formula; symmetry; case; method; remark; cell volume per atom [Å³ per atom]; experiment
magnesium tantalate; Amm2; -; r2SCAN; -; 17.0; MgTa2O6 (P42/mnm): volume 11.38 Å³/atom (diffraction)
Ru2W; P-1; -; MACE-MPA-0 (machine-learned potential); doubtful; 14.8; -
CrWB2; Amm2; -; r2SCAN; -; 9.3; -
CoPtCu10; C2/m; at 1.5 GPa; HSE06; -; 12.2; -
MgB2C2; Pnnm; -; OFR2; -; 9.2; -
sodium hydrogen sulfide; P21/m; -; r2SCAN; -; 17.0; -
In3Cu3SeS5; P31m; -; PBEsol; -; 21.3; -
Pt2RhAl; P4/mmm; -; MACE-MPA-0 (machine-learned potential); -; 14.7; -
AuLuSrS3; Cmcm; -; MACE-MPA-0 (machine-learned potential); -; 22.3; -
BeHgGe2P4; I-4; -; r2SCAN; -; 19.8; -
Na5Al2; R-3m; -; optB86b-vdW; -; 26.3; -
CuGaSSe; I212121; -; HSE06; -; 20.5; -
Cu2InSiS4; I-42m; -; LDA; -; 18.8; -
ε-Ag3Sn; Pmmn; +2% biaxial strain in the (001) plane; SCAN+rVV10; -; 18.7; unstrained Ag3Sn (Pmmn): volume 18.49 Å³/atom (diffraction)
ordered Zr0.75Ti0.25S2; R-3m; -; vdW-DF2; -; 24.3; -
BiLu3O3; C2/m; -; HSE06; -; 17.8; -
GaCu2La; R-3m; -; r2SCAN; -; 19.5; -
Co2LuGe2; I4/mmm; -; PBEsol; -; 14.8; -
BaRbP; P63/mmc; -; GAM; -; 34.5; -
ScGaAl2N4; R3m; +2.25% biaxial strain in the (0001) plane; r2SCAN; -; 12.1; -
MnP-type WP; Pnma; -; HSE06; -; 14.3; volume 14.39 Å³/atom (diffraction)
half-Heusler TaFeSb; F-43m; +2.4% biaxial strain in the (111) plane; PBEsol; -; 17.5; -
D022 tantalum trialuminide; -; +2% biaxial strain in the (001) plane; SCAN; -; 16.0; unstrained TaAl3 (I4/mmm): volume 15.75 Å³/atom (293 K, diffraction)
Ti3C2N; Immm; -; r2SCAN; -; 9.9; -
AgAuIn2Se4; I-4; -; PET-OMat-S (machine-learned potential); -; 28.8; -
PdCa2H4; I4/mmm; -; vdW-DF-cx; -; 12.0; -
KCdSbCl6; P312; -3% biaxial strain in the (0001) plane; HISS+SOC; -; 30.9; -
CdCu2SiS2Te2; C2; +2% uniaxial strain along [001]; LDA; -; 22.4; -
Co2CsP2; I4/mmm; -; HSE06; -; 19.2; -
calcium telluride; P63/mmc; -; AM05; -; 32.1; CaTe (Fm-3m): volume 31.93 Å³/atom (diffraction)
PtSrO3; Imma; +2% biaxial strain in the (100) plane; MACE-MPA-0 (machine-learned potential); -; 13.4; -
SnSb2Se2Te2; R3m; -; rVV10; -; 31.3; -